{"compound": "Mg3FeTe4", "space_group": "P-4m2", "system": "+3.6% biaxial strain in the (110) plane", "method": "LDA", "volume [Å³ per atom]": 30.7}
{"compound": "PbZnSe2", "space_group": "R3m", "method": "PET-OMat-S (machine-learned potential)", "volume [Å³ per atom]": 31.0}
{"compound": "palladium gold indium antimonide PdAuIn₄Sb₄", "space_group": "C222", "method": "PBE", "volume [Å³ per atom]": 26.3}
{"compound": "lead cadmium tin sulfide PbCdSn₂S₄", "space_group": "C2/m", "system": "(100) plane strained biaxially by -2.25%, remaining dimensions unchanged", "method": "MACE-MPA-0 (machine-learned potential)", "energy relative to the unstrained cell [meV/atom]": 6.109, "mean in-plane stress, positive in tension [GPa]": -1.665}
{"compound": "HoNiGa4", "space_group": "Cmcm", "method": "PBE", "lattice constant a [Å]": 4.100, "lattice constant b [Å]": 15.24, "lattice constant c [Å]": 6.583, "observed": "a = 4.053, b = 15.16, c = 6.545 Å (diffraction, on the paper's own axes)"}
{"compound": "lanthanum bismuth sulfide LaBiS₃", "space_group": "P3m1", "method": "GW (G₀W₀@PBE)", "calculated band gap [eV]": 2.17}
{"compound": "AlB₃N₄", "space_group": "P6̄m2", "method": "r2SCAN+rVV10", "volume [Å³ per atom]": 10.6}
{"compound": "La2NiO4", "space_group": "I4/mmm", "method": "LDA", "density of states within about 0.2 eV of the Fermi level [states/eV per atom]": 0.276, "spin polarisation near the Fermi level [%]": -48.90, "largest spin moment on one atom [μB]": 0.315, "observed": "La2NiO4 (P42/ncm): ordered moment = 1.7 μB (for Ni, roughly)"}